monoclinic B₄N₃P (010) [Cm] (d_slab = 6.8 Å) was studied in DFT-PBEsol, where its EA equals 3.6 eV. A neutral Li interstitial in GeC7 [P-43m] (32-atom cell) was studied in GFN1-xTB (tight binding), where its calculated width of the largest electronic gap close to EF equals 3.615 eV and its calculated HOMO-LUMO energy gap ΔEHL equals 0.000 eV. Within DFT-PBEsol, monoclinic Ti₃Cr₂N₅ [C2/m] is found to have a heat of formation of -1.4 eV per atom. In the lab, bulk SiO2 (P42/mnm) shows an optical gap of 8.75 eV (single crystal, 290 K, optical absorption threshold). Within DFT-PBEsol, rutile-type silica (001) (d_slab = 9.4 Å) is found to have a calculated VBM–CBM gap of 2.5 eV. Within WC, a (001) film of copper (ca. 11 Å thick) is found to have a mean density of states in a window of roughly ±0.2 eV centred on EF of 0.339 states/eV per atom. Within PBE+D3(BJ), a sheet of tetragonal SnCuO₂ [P4mm] (N = 3 layers) is found to have an avg. NN distance rNN of 2.028 Å, a geometric thickness (center to center of the outermost atoms) of 10.03 Å and a mean layer spacing of 4.242 Å. Within rev-vdW-DF2, rhombohedral ordered Si₂.₅Ge₁.₅C [R3m] is found to have a mean density of states in a window of roughly ±0.4 eV centred on EF of 0.146 states/eV per atom. A sheet of NbWTe₃S was studied in MACE-MPA-0 (machine-learned potential), where its heat of formation equals -0.4 eV per atom. Heusler LiAg2Sn [Fm-3m] was studied in DFT-PBE, where its calculated VBM–CBM gap equals 0.0 eV. Y substituting for Ba in BaSrIn2O5 [Cc] (1 in 4) was studied in DFT-PBE (remark: doubtful), where its ΔE_sub equals -0.9 eV. Within DFT-HSE06, a (10-10) film of YAuSn (ca. 8 Å thick) (remark: doubtful: this k-mesh is coarse for a metal) is found to have a work function of 4.4 eV. PbSbAsO6 [P312] was studied in r2SCAN+rVV10, where its average volume per atom equals 14 Å³ per atom. Within DFT-PBEsol, a (100) film of vanadium dioxide (thickness of about 11 Å, with substitution of the outermost O by S) is found to have a net spin moment of 0.3 μB/atom. Within DFT-r2SCAN, monoclinic MgCd₂SeTe₂ [Cm] is found to have an average volume per atom of 32 Å³ per atom. Within DFT-HSE06, cubic Li₄Zn₄As₃P [P4̄3m] (remark: doubtful: it includes the strain energy of another functional's geometry) is found to have an E_mix (ref. LiZnP and LiZnAs, both F4̄3m) of 3.343 meV atom⁻¹. Within DFT-r2SCAN, a Te substitutional on Br (Te_Br) in a sheet of gold(I) bromide (doped with 25% tellurium) (remark: doubtful: the cells may differ in a second way, such as a distortion that only some of them made, so their differences needn't come from the stated change) is found to have a net μ_spin per cell of 0.375 μB and a largest local magnetic moment (spin contribution) of 0.111 μB. tetragonal Hf₃C₂N (001) [I4/mmm] (d_slab = 20.6 Å) was studied in WC, where its mean density of states in a window of roughly ±0.2 eV centred on EF equals 0.181 states/eV per atom. Within DFT-PBE, Sn substituting for In (site 1 of 2) in In2GaAs3 [P3m1] (1 in 8) is found to have a length of lattice vector a of 4.293 Å, a c-axis lattice parameter of 10.50 Å, an average nearest-neighbor distance at the 4-coordinate dopant site of 2.679 Å and a per-atom volume change ΔV/V0 of 1.129 %. monoclinic Ir₂SbAsS₂ (001) [P2₁] (d_slab = 11.8 Å) was studied in PBE0@PBE, where its calculated minimum direct band gap equals 1.638 eV. In experiments on CoFe (ordered CsCl type, Pm-3m), the ordered moment is 3.05 μB (for Fe, approximate). Within WC, rhombohedral CoFe [R3̄m] is found to have a mean density of states in a window of roughly ±0.2 eV centred on EF of 1.442 states/eV per atom, an average electron speed at the Fermi level of 2.605 10⁵ m/s, a degree of spin polarisation around EF of -11.20 % and a largest local magnetic moment (spin contribution) of 2.226 μB. A Mn substitutional on Nb (Mn_Nb) in tetragonal NbW₂CrP₂ [P4mm] (1 of 4 replaced) was studied in DFT-r2SCAN (remark: doubtful: it includes the strain energy of another functional's geometry), where its ΔE_sub equals 1.3 eV. A neutral O vacancy (V_O) (site 5 of 6) in orthorhombic ordered Hf₀.₂₅Zr₀.₇₅O₂ [Amm2] (24 atoms per supercell) was studied in DFT-PBEsol, where its displacement d_max of the most displaced host atom equals 0.078 Å. Within PET-MAD-S 1.6 (machine-learned potential), rhombohedral PbSiS₃ [R3c] is found to have a bulk modulus of 23 GPa. A Sb substitutional on Si (Sb_Si) in 3C-silicon carbide (1 of 16 replaced) was studied in DFT-PBE (remark: doubtful), where its ΔE_sub equals 4.1 eV. Within DFT-HSE06, the (010) surface of La2YScO6 [Cm] (5.6 Å film) is found to have a calculated minimum direct band gap of 3.549 eV. Within DFT-r2SCAN, a sheet of Ga₆Te₃SeS₂ is found to have a highest zone-center phonon frequency of the computed cell of 308.3 1/cm. rhombohedral ordered In₀.₇₅Ga₀.₂₅N (112̄0) [R3m] (d_slab = 8.6 Å) was studied in PBE0, where its valence band maximum below the vacuum level equals 6.2 eV. vacancy-ordered double perovskite Rb2PdCl6 [Fm-3m] was studied in HSE06@PBE, where its calculated VBM–CBM gap equals 2.5 eV. Within DFT-r2SCAN, a neutral O vacancy (site 4 of 5) in B-type Sc2O3 [C2/m] (30-atom cell, O-rich) (remark: doubtful: it includes the strain energy of another functional's geometry) is found to have an E_f of 6.6 eV. hexagonal WTiSi₂ (010) [P6̄m2] (d_slab = 5.9 Å) was studied in DFT-PBE, where its avg. NN distance rNN equals 2.508 Å, its distance between the top and bottom atomic planes of the slab equals 4.575 Å and its minimum nearest-neighbour distance equals 2.471 Å. A neutral In vacancy (V_In) (site 2 of 5) in triclinic In₅P₂AsSb₂ [P1] (30 atoms per supercell) was studied in DFT-r2SCAN, where its mean radial shift ⟨Δr⟩ of the defect's first neighbours (negative if inward) equals -0.642 Å and its displacement d_max of the most displaced host atom equals 2.356 Å. Within PET-OMat-S (machine-learned potential), monoclinic AgCrSTe [Cm] is found to have an average volume per atom of 22 Å³ per atom.